In the lab, HoFeO3 (Pnma) shows a = 5.582, b = 7.585, c = 5.268 Å (orthorhombic perovskite, 7 K, Pnma setting, powder X-ray diffraction, on the paper's own axes). With r2SCAN+rVV10, we obtain for HoFeO₃ (space group Pnma) a lattice constant a of 5.577 Å, a lattice constant b of 7.540 Å and a lattice constant c of 5.214 Å.

When CoCl2 (R-3m) is measured, a = 3.544 Å (CdCl2 type). Calculations on CdCl2-type CoCl₂ with r2SCANh yield a lattice constant a of 3.560 Å and a lattice constant c of 17.953 Å.

In the lab, Ti3Ir (Pm-3n) shows a = 5.008 Å (A15). With r2SCAN+rVV10, we obtain for A15 Ti3Ir (space group Pm-3n) a lattice constant a of 4.989 Å.

As measured, CaMg2 (P63/mmc) has a = 6.22, c = 10.1 Å (MgZn2 type (C14)). Calculations on CaMg₂ (space group P6₃/mmc) with r2SCAN+D4 yield a lattice constant a of 6.235 Å and a lattice constant c of 10.089 Å.

In the lab, BiMn2O5 (Pbam) shows a = 7.53, b = 8.528, c = 5.754 Å (orthorhombic Pbam, phase P1 (magnetic ground state), 10 K, synchrotron powder XRD, on the paper's own axes). With r2SCAN, we obtain for mullite-type BiMn₂O₅ a lattice constant a of 7.537 Å, a lattice constant b of 8.551 Å and a lattice constant c of 5.734 Å.

Experimentally, Bi2ZnB2O7 (Pba2) has a = 10.823, b = 11.016, c = 4.884 Å (293 K, diffraction, on the paper's own axes). With MS2, we obtain for Bi₂ZnB₂O₇ (space group Pba2) a lattice constant a of 10.796 Å, a lattice constant b of 10.962 Å and a lattice constant c of 4.893 Å.

Experimentally, C (Fd-3m) has a = 3.57 Å (diamond, natural diamond). Calculations on cubic diamond (C) with optB86b-vdW yield a lattice constant a of 3.568 Å.

In experiments on LiCu3TiS4 (P-43m), a = 5.506 Å (single crystal, 293 K, single-crystal X-ray diffraction). Calculations on LiCu₃TiS₄ (space group P4̄3m) with r2SCANh yield a lattice constant a of 5.477 Å.

With r2SCAN+D4, we obtain for Tl₂BiP₂S₇ (space group C2/c) a lattice constant a of 23.114 Å, a lattice constant b of 6.722 Å, a lattice constant c of 18.675 Å and a cell angle β of 120.97 degrees.

Experimentally, AgGaS2 (I-42d) has a = 5.755, c = 10.28 Å (chalcopyrite, 298 K). Calculations on chalcopyrite AgGaS₂ (space group I4̄2d) with LAK yield a lattice constant a of 5.891 Å and a lattice constant c of 10.463 Å.

Experiment gives Y3Sc2Al3O12 (Ia-3d) a = 12.324 Å. Calculations on Y₃Sc₂Al₃O₁₂ garnet with PBE+D3 yield a lattice constant a of 12.339 Å.

As measured, RbTiO(PO4) (Pna21) has a = 12.963, b = 6.503, c = 10.562 Å (293 K, diffraction, on the paper's own axes). Calculations on RTP (RbTiO(PO₄)) with r2SCAN yield a lattice constant a of 12.981 Å, a lattice constant b of 6.525 Å and a lattice constant c of 10.551 Å.